Computed values

1. rutile GeO2 (space group P42/mnm), at 2.5 GPa: PBE computed smallest valence-to-conduction band gap at the same k-point 1.736 eV; vs measured: GeO2 (rutile, P42/mnm) at ambient pressure: band gap 4.68 eV
2. hexagonal Ge2Sb2Te5 (space group P-3m1, #164): rev-vdW-DF2 computed smallest valence-to-conduction band gap at the same k-point 0.280 eV; vs measured: optical gap 0.5 eV (hexagonal)
3. HfSiO4 (space group P63mc, #186): HSE03 computed smallest valence-to-conduction band gap at the same k-point 6.055 eV
4. GaAsP2Se6 (space group P21, #4), biaxially strained by -2% in the (100) plane: PBE0@PBE computed smallest valence-to-conduction band gap at the same k-point 1.541 eV
5. wurtzite ZnS (space group P63mc, #186), biaxially strained by +2.4% in the (0001) plane: PBE+D3 computed smallest valence-to-conduction band gap at the same k-point 2.082 eV; vs measured: unstrained ZnS (2H, P63mc): band gap 3.91 eV (2 K, gap at Gamma)
6. ordered Ba0.25Sr0.25Ca0.5TiO3 (space group I4/mmm, #139), ε_biax = +3% in the (001) plane, all other strains zero: PBE0+D3(BJ)-ATM computed smallest valence-to-conduction band gap at the same k-point 3.924 eV
7. Cs2LiSbBr6 (space group Amm2, #38), +2.25% shear, axes [001] and [100]: HSE06 computed smallest valence-to-conduction band gap at the same k-point 0.940 eV
8. MoSeTe, sheet, -1.5% biaxial strain in its plane: rSCAN (remark: doubtful: the gap is so narrow that the bands may be crossed or inverted) computed smallest valence-to-conduction band gap at the same k-point 0.402 eV
9. AlN, uniaxial [0001] strain of +1.6%: HSE06 computed smallest valence-to-conduction band gap at the same k-point 5.349 eV; vs measured: unstrained AlN (wurtzite, P63mc): band gap 6.2 eV (300 K, direct)
10. Cd2AsBr (space group P3m1, #156), using the Cd2AsI cell parameters: PBEsol0 computed smallest valence-to-conduction band gap at the same k-point 0.615 eV
11. cubic LaAlO3 (space group Pm-3m), -2% uniaxial strain along [001]: PBEsol+D4 computed smallest valence-to-conduction band gap at the same k-point 3.336 eV; vs measured: unstrained LaAlO3 (R-3c): band gap 5.6 eV (single crystal, optical measurement)
12. In3PAs2 (space group P3m1): HSE03 computed smallest valence-to-conduction band gap at the same k-point 0.526 eV; vs measured: In3PAs2 (alloy, F-43m): band gap 0.7 eV (0 K, transmission edge and photoluminescence)
13. Sb2SeTe2 (space group R3m, #160), uniaxial [11-20] strain of -1%: r2SCAN+D3(BJ) computed smallest valence-to-conduction band gap at the same k-point 0.562 eV; vs measured: unstrained Sb2SeTe2 (alloy, R-3m): band gap 0.38 eV (4.2 K, infrared transmission)
14. cuprite (Cu2O), uniaxial [001] strain of +0.75%: r2SCAN computed smallest valence-to-conduction band gap at the same k-point 0.661 eV; vs measured: unstrained Cu2O (Pn-3m): band gap 2.1 eV (298 K)
15. MgInAlO4 (space group R3m, #160), uniaxial [1-100] strain of -1%: PBE computed smallest valence-to-conduction band gap at the same k-point 2.895 eV
16. ordered Hf0.5Zr0.5O2 (space group P-4m2, #115), uniaxial [110] strain of +1.6%, laterally clamped: HSE06@PBE computed smallest valence-to-conduction band gap at the same k-point 6.272 eV
17. ordered Sc0.4In0.4Al0.2N (space group Cm, #8): HSEsol computed smallest valence-to-conduction band gap at the same k-point 3.101 eV
18. GaBNAs (space group P-6m2, #187), using the AlBNAs cell parameters: HSE06@PBE computed smallest valence-to-conduction band gap at the same k-point 1.040 eV
19. ordered W0.75Mo0.25Se2 (space group Pmm2, #25): GW (G₀W₀@PBEsol) computed smallest valence-to-conduction band gap at the same k-point 1.460 eV
20. Na2Ba2H3F3 (space group P-4m2, #115), under 12 GPa pressure: HSE06@PBE computed smallest valence-to-conduction band gap at the same k-point 4.961 eV
21. LaYNb2O8 (space group C2, #5), +2.25% shear, axes [100] and [010]: PBEsol computed smallest valence-to-conduction band gap at the same k-point 3.727 eV
22. ZrGeSi4N8 (space group Pm, #6), biaxially strained by -1.2% in the (001) plane: PBE0@PBE computed smallest valence-to-conduction band gap at the same k-point 4.584 eV
23. ordered Ge1.5Si1.5N4 (space group P-6, #174), uniaxial [1-100] strain of +3%: HSE06 computed smallest valence-to-conduction band gap at the same k-point 4.443 eV
24. ordered Ti0.75Zr0.25O2 (space group I-42m, #121), using the Hf3ZrO8 cell parameters: PBEsol computed smallest valence-to-conduction band gap at the same k-point 2.229 eV
25. La3ScO6 (space group Cm, #8), using the La3YO6 cell parameters: PBE computed smallest valence-to-conduction band gap at the same k-point 3.634 eV
26. Ga4AlAs5 (space group Cm), +1% uniaxial strain along [010]: PBE computed smallest valence-to-conduction band gap at the same k-point 0.380 eV; vs measured: Al0.2Ga0.8As (alloy, F-43m): band gap 1.76 eV (film, low temperature, -400 mV bias, photocurrent onset)
27. P2S5 (space group Fdd2, #43): r2SCAN computed smallest valence-to-conduction band gap at the same k-point 1.886 eV
28. Ca2SiO4 (space group P63mc, #186): r2SCAN computed smallest valence-to-conduction band gap at the same k-point 3.871 eV
29. HfSi3O8 (space group Pmm2, #25): r2SCAN computed smallest valence-to-conduction band gap at the same k-point 4.031 eV
30. PbZnSeTe (space group P3m1, #156): GW (G₀W₀@PBE) computed smallest valence-to-conduction band gap at the same k-point 1.985 eV
31. RbAuSe (space group Cmcm, #63), biaxially strained by +1.5% in the (001) plane: HSE06@PBE computed smallest valence-to-conduction band gap at the same k-point 2.878 eV
32. ordered Cd2P3I0.5Cl0.5 (space group C2, #5): LDA computed smallest valence-to-conduction band gap at the same k-point 1.497 eV